First-principles data

Experiment gives KCu4AsS4 (P21) a volume of 19.65 Å³/atom (293 K, diffraction). At the HSEsol level, KCu4AsS4 (P21, No. 4) shows a mean atomic volume of 19.1 A^3/atom.